DFT results

Crystal & Space group & Case & Method & Result & measured \\
\hline
orthorhombic MgGeN2 & Pna21 & - & rev-vdW-DF2 & calculated widest gap near the Fermi level 2.849 eV; calculated gap between filled and empty levels 2.849 eV & MgGeN2 (Pna21): band gap = 4.28 eV (film, optical transmittance) \\
CaIrAl$_{4}$Si$_{2}$ & P4/mmm, no. 123 & neutral silicon on the aluminum site, 32-atom cell & HSE06 & density of states within about 0.4 eV of the Fermi level 0.175 states/eV per atom & - \\